Computed values

Within revTPSS, Cu1 Nb3 O8 [P2₁/c, #14] is found to have a formation energy per atom of -2.29 eV/atom.
Within BEEF-vdW, rock-salt VO [Fm-3m] is found to have a formation energy per atom of -1.73 eV/atom. Experiment gives it a formation enthalpy of -426.8 kJ/mol (298 K).
Within PBE0, Cs1 Sb1 Se2 [P2₁/c, #14] is found to have a formation energy per atom of -0.80 eV/atom.
Within rVV10, alpha-BeCl2 [Ibam] is found to have a formation energy per atom of -1.59 eV/atom. Measurements on BeCl2 (Ibam) find a formation enthalpy of -489.9 kJ/mol, or -1.692 eV/atom (α', 298 K).
γ'-MoC [P6₃/mmc, #194] was studied in DFT (PBE), where its formation energy per atom equals 0.09 eV/atom. When MoC (phase not stated) is measured, the formation enthalpy is -2 kcal/mol (298 K).
Within LAK, rock-salt TiC is found to have a formation energy per atom of -0.86 eV/atom. Measurements on TiC (Fm-3m) find a formation enthalpy of -179.6 kJ/mol (B1, 298 K).
Heusler Pd₂MnSn was studied in vdW-DF3-opt2, where its formation energy per atom equals -0.37 eV/atom.
γ-Bi₂WO₆ was studied in HSE06+D3, where its formation energy per atom equals -1.67 eV/atom. In the lab, it shows a formation enthalpy of -1441 kJ/mol (oxide-melt solution calorimetry).
F6 Rb2 Zr1 [P3̄m1, #164] was studied in DFT (r2SCAN), where its formation energy per atom equals -3.68 eV/atom.
Mn2O3 [Pbca] was studied in BEEF-vdW, where its formation energy per atom equals -1.74 eV/atom. As measured, it has a formation enthalpy of -958 kJ/mol (orthorhombic).
Sr2Co2O5 [Ima2] was studied in optB88-vdW, where its formation energy per atom equals -2.08 eV/atom.
Within PBE+D3, Be12 Ti1 [I4/mmm, #139] is found to have a formation energy per atom of -0.15 eV/atom.
Within DFT (PBE), orthorhombic CaTa₂O₆ is found to have a formation energy per atom of -3.01 eV/atom.
K2Mo2O7 [P-1] was studied in DFT (PBE), where its formation energy per atom equals -2.10 eV/atom.
Within DFT (PBEsol), CrF3 [R-3c] is found to have a formation energy per atom of -2.61 eV/atom. As measured, it has a formation enthalpy of -265.2 kcal/mol (298 K).
Within r2SCAN+U, layered LiVO₂ is found to have a formation energy per atom of -2.48 eV/atom.
zircon-type CeVO₄ was studied in DFT-LDA, where its formation energy per atom equals -3.23 eV/atom.
Within PET-OMATPES (a learned potential that was trained on r2SCAN), at its own relaxed structure and not DFT's, O7 Re2 [P2₁2₁2₁, #19] is found to have a formation energy per atom of -1.51 eV/atom. As measured, O7 Re2 (P212121) has a formation enthalpy of -1240.1 kJ/mol (298 K).
Cs2 Ge3 Mg1 Se8 [P2₁2₁2₁, #19] was studied in DFT-LDA, where its formation energy per atom equals -0.70 eV/atom.
Within RPA, Au1 Cl3 [P2₁/c, #14] (geometry: r2SCAN-rVV10) is found to have a formation energy per atom of -0.28 eV/atom. Measurements on it find a formation enthalpy of -118.4 kJ/mol (298 K).
Bi12SiO20 [I23] was studied in r2SCAN+D3, where its formation energy per atom equals -1.51 eV/atom.
Ho1 Pt3 [Pm3̄m, #221] was studied in BEEF-vdW, where its formation energy per atom equals -1.05 eV/atom.
Within B3LYP, Cr3Si-type Nb₃Al is found to have a formation energy per atom of -0.25 eV/atom. Measurements on it find a formation enthalpy of -77 kJ/mol (powder, 298 K, Knudsen effusion vapour pressure).
B1 CaS was studied in revPBE+D3, where its formation energy per atom equals -2.34 eV/atom. In experiments on it, the formation enthalpy is -482 kJ/mol (cubic).
Within DFT (r2SCAN), Na2 O2 [P6̄2m, #189] is found to have a formation energy per atom of -1.19 eV/atom. In the lab, Na2 O2 (P-62m) shows a formation enthalpy of -504.6 kJ/mol, or -1.307 eV/atom (298 K).
Within PBE0, Bi4 O12 Si3 [I4̄3d, #220] is found to have a formation energy per atom of -2.05 eV/atom.
β-pyrochlore KOs₂O₆ was studied in hybrid DFT (HSE06), where its formation energy per atom equals -1.08 eV/atom.
Ge3 V5 [I4/mcm, #140] was studied in DFT (r2SCAN), where its formation energy per atom equals -0.43 eV/atom. Experiment gives Ge3 V5 (I4/mcm) a formation enthalpy of -331.8 kJ/mol (tetragonal, 298 K).
As1 I1 Se1 [P2₁/c, #14] was studied in r2SCAN-L, where its formation energy per atom equals -0.18 eV/atom.
zinc-blende CuCl was studied in revPBE, where its formation energy per atom equals -0.34 eV/atom. When CuCl (F-43m) is measured, the formation enthalpy is -137 kJ/mol, or -0.71 eV/atom (298 K).
Within hybrid DFT (HSE06), YAg [Pm-3m] is found to have a formation energy per atom of -0.32 eV/atom. In experiments on it, the formation enthalpy is -53.6 kJ/mol.
Within optB86b-vdW, In1 K1 O6 Te2 [Pnma, #62] is found to have a formation energy per atom of -1.47 eV/atom.